crystal  space group  system  method  remark  result  expt.
rhombohedral Hf<sub>2</sub>Nb<sub>2</sub>Ti<sub>3</sub>C<sub>7</sub>  #166  -  DFT-HSE06  -  ΔH<sub>f</sub> -0.92 eV atom⁻¹  -
monoclinic Sn<sub>2</sub>BiSb<sub>3</sub>Te<sub>8</sub>  #8  neutral Sn antisite on the Te site (Sn<sub>Te</sub>) (site 7 of 8), 42-atom cell, from the pure elements  r2SCAN+rVV10  -  defect formation enthalpy ΔH<sub>f</sub> 1.36 eV  -
tetragonal La<sub>5</sub>Zn<sub>2</sub>Sn  #140  -  DFT-r2SCAN  -  lattice constant a 8.627 Å; c 13.24 Å  a = 8.328, c = 14.334 Å (293 K, diffraction)
rhombohedral La<sub>2</sub>RhSe  #166  (11-20) surface, 8.2 Å film  DFT-r2SCAN  doubtful: the average over energy may be far from the value at the Fermi level itself, and can even change the other way  density of states N(E) averaged over approximately E<sub>F</sub> ± 0.2 eV 0.686 states/eV per atom  -
trigonal RaCd<sub>2</sub>As<sub>2</sub>  #164  -  DFT-HSE06  -  theoretical energy band gap 0.69 eV  -
Ca2LaAg2Ge2  R-3m  (11-20) surface, 11.4 Å film  r2SCAN+SOC  -  theoretical energy band gap 0.00 eV  -
A15 Ta<sub>3</sub>Au  #223  Nb incorporated on the Au sublattice (Nb<sub>Au</sub>), 1 in 8  BLYP  -  density of states N(E) averaged over approximately E<sub>F</sub> ± 0.4 eV 1.028 states/eV per atom  -
monoclinic BeZn<sub>5</sub>S<sub>3</sub>Se<sub>3</sub>  #8  -  DFT-r2SCAN  -  lattice constant a 16.78 Å; b lattice parameter 3.845 Å; c 7.701 Å  -